DFT results

Ag4K2Se3 (C2/m)
functional: r²SCAN
shear modulus: 12.8 GPa
Young's modulus: 33.9 GPa
Poisson ratio: 0.33
density: 5.49 g/cm³
hydrostatic bulk modulus: 32.3 GPa
universal anisotropy index: 0.39

CP3Sc8Te3 (R-3m)
functional: r²SCAN
states at the Fermi level per eV per atom of its element (Sc 3d): 1.24
states at the Fermi level per eV per atom of its element (C 2p): 0.037
states at the Fermi level per eV per atom of its element (P 3p): 0.070
states at the Fermi level per eV per atom of its element (Te 5s): 0.007
states at the Fermi level per eV per atom of its element (Te 5p): 0.093

Ca5Pd2Rh (Pbam)
functional: r²SCAN
resistivity times mean free path along worst axis: 30.3 ×10⁻¹⁶ Ω m²

I8In3K (C2/m)
functional: r2SCAN+rVV10
energy above hull: 48 meV/atom
cohesive energy: 2.45 eV/atom
density: 4.18 g/cm³
formation energy with spin-orbit coupling: -0.733 eV/atom

S4V2Zn (Ima2)
functional: r²SCAN
effective density of valence states at 300 K: 5.2e+20 per cm³
distance to the next valence band of its spin: 0.00 eV
distance to the valence top of the other spin: 0.58 eV

CuHfY (I4/mmm)
functional: r²SCAN
nearest neighbours (Hf–Cu): 2.69 Å
nearest neighbours (Y–Cu): 2.72 Å

Al3PtY2 (R-3m)
functional: r²SCAN
electrons per atom (filled shells, Y 4d): 2.2
band centre from the Fermi level (filled shells, Y 4d): -2.18 eV
electrons per atom (filled shells, Pt 5d): 9.0
band centre from the Fermi level (filled shells, Pt 5d): -3.81 eV
electrons per atom (filled shells, Al 3p): 2.3
band centre from the Fermi level (filled shells, Al 3p): -3.17 eV

δ-gallium selenide (P6_3mc)
functional: GW (G0W0@r2SCAN)
calculated least direct gap: 2.21 eV
quasiparticle weight at valence top: 0.78
quasiparticle weight at conduction bottom: 0.80
calculated band gap with spin-orbit coupling: 2.19 eV
calculated least direct gap with spin-orbit coupling: 2.19 eV
experiment: GaSe (P63mc): band gap 3.0 eV (film, 2 layers, 77 K, scanning tunnelling spectroscopy), band gap 2.3 eV (film, 3 layers, 77 K, scanning tunnelling spectroscopy)

Li2U4W4O25 (C2/c)
functional: r²SCAN
mean Bader basin volume (Li): 3.4 Å³
mean Bader basin volume (U): 14.5 Å³
mean Bader basin volume (W): 9.4 Å³
mean Bader basin volume (O): 15.5 Å³

Cu10LaNi2 (Fmmm)
functional: r²SCAN
volume: 13.1 Å³ per atom

Al4Sc3Ti (P4/mmm)
functional: r²SCAN
mean Bader basin volume (Sc): 12.6 Å³
mean Bader basin volume (Ti): 13.6 Å³
mean Bader basin volume (Al): 24.0 Å³

Ag8Au3Pd (P2/m)
functional: r²SCAN
mean Bader basin volume (Pd): 17.2 Å³
mean Bader basin volume (Ag): 16.3 Å³
mean Bader basin volume (Au): 19.2 Å³

B4Mo2TaV (Amm2)
functional: r²SCAN
mean Bader charge (Ta): 1.34 e
mean Bader charge (V): 1.16 e
mean Bader charge (Mo): 0.59 e
mean Bader charge (B): -0.92 e

KNpO6Ta (Imma)
functional: r²SCAN
mean electron mass: 3.70 electron masses

AtBr3K4 (Cmmm)
functional: r²SCAN
r2SCAN gap without the coupling: 4.07 eV

AgO8Rb3Se2 (P-3m1)
functional: r²SCAN
electron mass (in the ab plane): 0.45 m_e
electron mass (along c): 0.65 m_e